According to RPBE, the (201̄) facet of Mn₃As₂ (space group C2/m) has an energy of oxygen adsorption with the revised Perdew–Burke–Ernzerhof (RPBE) functional of -0.32 eV. According to r²SCAN+rVV10, AuBa (space group Pnma) has an enthalpy of formation of -0.76 eV atom⁻¹. According to r2SCAN meta-GGA, ScCu₂Te₃ (space group C2/m) has a bulk modulus B0 of 40 GPa. According to r2SCAN meta-GGA, the (001) facet of ZnScY (space group P4/nmm) has a r2SCAN molecular adsorption energy of NH₃ of -0.81 eV. According to r2SCAN meta-GGA, Sr2Sn (space group Pnma) has an enthalpy of formation of -0.75 eV atom⁻¹. At the r²SCAN+rVV10 level, ordered Bi₂Te₁.₅Se₁.₅ (space group R3m) shows a mean atomic volume of 32.0 Å^3/atom. At the r2SCAN meta-GGA level, Y3Cu11 (space group Immm) shows a r2SCAN Ead(H₂O) of -0.87 eV, a r2SCAN Ead(NH₃) of -1.05 eV and a H₂O adsorption energy minus NH₃ adsorption energy with the r2SCAN meta-GGA functional of 0.178 eV. According to r²SCAN+U, FeO (space group I4̄m2) has a max. atomic moment of 3.30 Bohr magnetons, a saturation magnetization of 0.00 T and an energy of the lowest non-ferromagnetic order relative to the ferromagnetic state of -127 meV per magnetic atom. Experimentally, FeO (Fm-3m) has an ordered moment of 4.03 μB (for Fe, for the composition Fe₀.₉₉O, at 8 K, by neutron diffraction, on a powder). According to r2SCAN meta-GGA, Zr₂Y₃N₄ (space group C2/m) has an average surface energy γ_avg of the Wulff particle of 1.327 J/m², a Wulff area fraction of the main facet family of 68 %, an equilibrium crystal shape (ECS) flatness of 1, an elongation of the equilibrium crystal habit of 1.13, a sphericity of the Wulff shape of 0.82 and an E_form (5 nm NP) of -1.543 eV atom⁻¹. According to r²SCAN+rVV10, SnGa₈GeSb₄Te₂ (space group P4̄2m) has an enthalpy of formation of -0.20 eV atom⁻¹. According to derived from HSE06, and from the study of doping limits (r²SCAN+rVV10, against HSE06's band edges), LaNdTe3 (space group Pnma) has an energy difference between the n-type and p-type doping limits of 2.10 eV. According to r²SCAN+rVV10, bismuthinite (Bi₂S₃) (space group Pnma) has a modulus of rigidity of 19 GPa and a Young's modulus (Y) of 49 GPa. In experiments on it, the Young's modulus is 41.5 GPa. According to r2SCAN meta-GGA, Mg2PtSi2 (space group C2/m) has a modulus of rigidity of 39 GPa and a Young's modulus (Y) of 103 GPa. According to r2SCAN meta-GGA, OsYB₂ (space group Pnma) has an elongation of the equilibrium crystal habit of 1.02, an equilibrium crystal shape (ECS) flatness of 1.134, a Wulff area fraction of the main facet family of 22 %, an average surface energy γ_avg of the Wulff particle of 2.07 J/m², an E_form (5 nm NP) of -0.419 eV atom⁻¹ and a sphericity of the Wulff shape of 0.95. At the revTPSS level, V₅Se₈ (space group C2/m) shows a theoretical band gap Eg of 0.00 eV. According to PBE0, HfBa₂O₄ (space group I4/mmm) has a theoretical lowest direct bandgap of 5.80 eV, a calculated density of 7.36 g cm⁻³ and a decomposition energy (negative if stable) of -10 meV per atom. At the r2SCAN meta-GGA level, Zn₄Pt₂Th (space group P4₂/mnm) shows a bulk modulus B0 of 129 GPa. According to r²SCAN+rVV10, CeNi2Ga (space group Pmma) has a theoretical band gap Eg of 0.00 eV. At the HSE06 hybrid DFT level, ordered CdTe₀.₂₅Se₀.₇₅ (space group Pmm2) shows a theoretical lowest direct bandgap of 1.28 eV. According to r²SCAN+rVV10, SnZnCu₂TeSe₃ (space group Cm) has an elongation of the equilibrium crystal habit of 1.02, an equilibrium crystal shape (ECS) flatness of 1.14, a Wulff area fraction of the main facet family of 18 %, an average surface energy γ_avg of the Wulff particle of 0.531 J/m², an E_form (5 nm NP) of -0.293 eV atom⁻¹ and a sphericity of the Wulff shape of 0.95. At the r2SCAN meta-GGA level, Li3YN2 (space group Ia-3) shows a mean atomic volume of 11.9 Å^3/atom. According to the study of adsorption in HSE06+D4 (starting from r²SCAN+rVV10's structures), the (110) facet of MgAg₂GeS₄ (space group I4̄) has a CO adsorption energy (HSE06+D4) of -0.79 eV. At the r²SCAN+rVV10 level, gamma-CuI shows a magnetization M of 0.00 μB per atom. At the an estimate of Ce³⁺'s light (PBEsol ΔSCF and a learned potential's force constants) level, ZnY₂S₄ (space group Pnma) shows a predicted Stokes shift ΔS of the Ce³⁺ activator of 0.29 eV and an estimated bandwidth of each component of the Ce³⁺ emission doublet at 300 K of 209 meV.